compound, symmetry, case, method, remark, result, experiment
MnSe, #225, -, GGA-PBEsol, not the ground state, lattice constant a 5.237 Å; density 6.192 g/cm³; mean distance to the nearest neighbour 2.619 Å; shortest distance between two atoms 2.619 Å, "a = 5.46 Å (NaCl type), density 5.55 g/cm³ (288 K)"
MnS, R-3m, -, GGA-PBEsol, -, lattice constant a 3.574 Å; lattice constant c 8.650 Å, -
ordered Hg0.25Zn0.75S, #156, "substitutional Au impurity at the Zn site (site 5 of 6), 5.56% Au", r²SCAN, -, lattice constant a 3.880 Å; lattice constant c 25.91 Å; mean distance from the doped site to its 4 nearest neighbours 2.475 Å; change in volume per atom 0.313 %, -
La3Sn, #221, -, GGA-PBE, -, lattice constant a 5.050 Å; density 6.905 g/cm³; mean distance to the nearest neighbour 3.571 Å; shortest distance between two atoms 3.571 Å, a = 5.125 Å (diffraction)
Ga2AsBi, #156, -, GGA-PBE, -, lattice constant a 4.302 Å; lattice constant c 7.111 Å; density 6.169 g/cm³; mean distance to the nearest neighbour 2.582 Å; shortest distance between two atoms 2.516 Å, -
PdSe, P42/m, "Au substituting for Pd (site 2 of 3), 1 in 16", GGA-PBEsol, -, lattice constant a 6.732 Å; lattice constant c 6.917 Å; mean distance from the doped site to its 4 nearest neighbours 2.495 Å; change in volume per atom 0.625 %, -
rammelsbergite (NiAs2), #58, "substitutional Mn impurity at the Ni site, 12.5% Mn", DFT-LDA, -, lattice constant a 4.814 Å; lattice constant b 5.745 Å; lattice constant c 3.363 Å; mean distance from the doped site to its 6 nearest neighbours 2.317 Å; change in volume per atom -0.497 %, -
CsCl-type CsBr, Pm-3m, -, GGA-PBEsol, -, lattice constant a 4.247 Å; density 4.614 g/cm³; mean distance to the nearest neighbour 3.678 Å; shortest distance between two atoms 3.678 Å, "a = 4.287 Å (CsCl type, 288 K), density 4.43 g/cm³ (initial density of shock specimen)"
CdCl2, #166, -, PBE+D3(BJ), -, lattice constant a 3.858 Å; lattice constant c 17.47 Å; density 4.057 g/cm³; mean distance to the nearest neighbour 2.655 Å; mean spacing of the layers 5.822 Å, "a = 3.85, c = 17.46 Å (CdCl2 type), density 4.05 g/cm³ (hexagonal)"
CuAu-ordered Ga0.5Al0.5As, -, "substitutional Sn impurity at the Ga site, 1 in 8", GGA-PBEsol, -, lattice constant a 4.037 Å; lattice constant c 5.715 Å; mean distance from the doped site to its 4 nearest neighbours 2.649 Å; change in volume per atom 2.103 %, -
In2AlSb3, #156, -, GGA-PBEsol, -, lattice constant a 4.527 Å; lattice constant c 11.08 Å; density 5.250 g/cm³; mean distance to the nearest neighbour 2.742 Å; shortest distance between two atoms 2.667 Å, -
Ru3Ir5, #38, "substitutional Cu impurity at the Ru site (site 1 of 3), 16.7% Cu", r²SCAN, -, lattice constant a 4.342 Å; lattice constant b 5.451 Å; lattice constant c 9.424 Å; mean distance from the doped site to its 12 nearest neighbours 2.705 Å; change in volume per atom -0.629 %, -
tsumoite (BiTe), -, "substitutional Se impurity at the Te site (site 2 of 3), 5.56% Se", PBE+D3(BJ), -, lattice constant a 4.407 Å; lattice constant c 23.63 Å; mean distance from the doped site to its 3 nearest neighbours 2.923 Å; change in volume per atom -1.092 %, -
W4S3Se5, P3m1, "Cl substituting for Se (site 3 of 5), 1 in 15", r²SCAN+D3(BJ), -, lattice constant a 3.239 Å; lattice constant c 25.64 Å; mean distance from the doped site to its 3 nearest neighbours 2.504 Å; change in volume per atom -0.656 %, -
Co3NiSi8, #65, -, GGA-PBEsol, -, lattice constant a 7.519 Å; lattice constant b 10.65 Å; lattice constant c 3.764 Å, -
Sn2GeSi3N8, #6, "substitutional Al impurity at the Si site (site 3 of 3), 1 in 6", GGA-PBE, -, lattice constant a 8.145 Å; lattice constant b 3.136 Å; lattice constant c 8.175 Å; mean distance from the doped site to its 4 nearest neighbours 1.889 Å; change in volume per atom 2.325 %, -
Sc3In2N5, C2/m, -, GGA-PBEsol, -, lattice constant a 10.63 Å; lattice constant b 3.216 Å; lattice constant c 7.820 Å; density 6.166 g/cm³; mean distance to the nearest neighbour 2.231 Å; β of the conventional cell 118.9 °, -
Hf2ZrTiO8, #6, "substitutional Cl impurity at the O site (site 1 of 8), 1 in 16", GGA-PBE, -, lattice constant a 6.182 Å; lattice constant b 3.903 Å; lattice constant c 9.800 Å; mean distance from the doped site to its 3 nearest neighbours 2.781 Å; change in volume per atom -1.798 %, -
W2Mo2S3Se5, P3m1, -, PBE+D3(BJ), -, lattice constant a 3.229 Å; lattice constant c 24.98 Å, -
K2NaCl3, #164, "substitutional Se impurity at the Cl site (next to 6 K), under +1.5% of biaxial strain in the (0001) plane ({111} on the underlying cubic axes), 16.7% Se", GGA-PBEsol, -, lattice constant a 4.314 Å; lattice constant c 10.69 Å; mean distance from the doped site to its 6 nearest neighbours 3.338 Å; change in volume per atom 3.907 %, -
AgSnSe2, R-3m, "Pb substituting for Sn, 25% Pb", GGA-PBE, -, lattice constant a 4.094 Å; lattice constant c 19.75 Å; mean distance from the doped site to its 6 nearest neighbours 2.982 Å; change in volume per atom 1.309 %, -
Hf4Ti4Si5, #65, -, GGA-PBE, -, lattice constant a 8.093 Å; lattice constant b 8.768 Å; lattice constant c 6.758 Å, -
CdZn3O4, P3m1, "Al substituting for Zn (site 1 of 3), 16.7% Al", GGA-PBE, -, lattice constant a 3.299 Å; lattice constant c 11.44 Å; mean distance from the doped site to its 4 nearest neighbours 1.897 Å; change in volume per atom 0.011 %, -
Co3Ni3Cd2N2, #47, "substitutional O impurity at the N site (next to 4 Co and 2 Ni), 25% O", GGA-PBEsol, -, lattice constant a 3.743 Å; lattice constant b 3.807 Å; lattice constant c 7.725 Å; mean distance from the doped site to its 6 nearest neighbours 1.944 Å; change in volume per atom 1.072 %, -
Pt3Se4Te2, #156, "substitutional I impurity at the Te site (site 1 of 2), 1 in 8", PBE+D3(BJ), -, lattice constant a 3.878 Å; lattice constant c 14.67 Å; mean distance from the doped site to its 3 nearest neighbours 2.720 Å; change in volume per atom 0.584 %, -
CuInF4, #12, "substitutional Ge impurity at the In site, 1 in 5", GGA-PBEsol, -, lattice constant a 6.795 Å; lattice constant b 7.242 Å; lattice constant c 3.330 Å; mean distance from the doped site to its 6 nearest neighbours 2.219 Å; change in volume per atom -2.931 %, -
1T-LiTiS2, #164, "substitutional As impurity at the S site, 12.5% As", GGA-PBEsol, -, lattice constant a 3.415 Å; lattice constant c 6.217 Å; mean distance from the doped site to its 6 nearest neighbours 2.544 Å; change in volume per atom 2.224 %, -
Zr3Ag3Sn2, P4mm, "Al substituting for Sn (next to 8 Ag and 4 Zr), 12.5% Al", DFT-LDA, -, lattice constant a 4.413 Å; lattice constant c 7.864 Å; mean distance from the doped site to its 12 nearest neighbours 2.935 Å; change in volume per atom -0.852 %, -
W2Mo2Te5Se3, #8, "substitutional Sb impurity at the Te site (site 5 of 5), 10% Sb", PBE+D3(BJ), -, lattice constant a 27.15 Å; lattice constant b 3.409 Å; lattice constant c 5.910 Å; mean distance from the doped site to its 3 nearest neighbours 2.752 Å; change in volume per atom -1.250 %, -
Cu8O3S, #111, -, GGA-PBEsol, -, lattice constant a 4.334 Å; lattice constant c 8.955 Å, -
rhombohedral MoS2, -, -, r²SCAN+D3(BJ), -, lattice constant a 3.171 Å; lattice constant c 18.40 Å; density 4.975 g/cm³; mean distance to the nearest neighbour 2.400 Å; mean spacing of the layers 6.134 Å, "a = 3.16, c = 18.33 Å (3R), density 5.0098 g/cm³ (3R, single crystal)"
TiPd4Te6Se4, #156, -, PBE+D3(BJ), -, lattice constant a 3.871 Å; lattice constant c 25.96 Å, -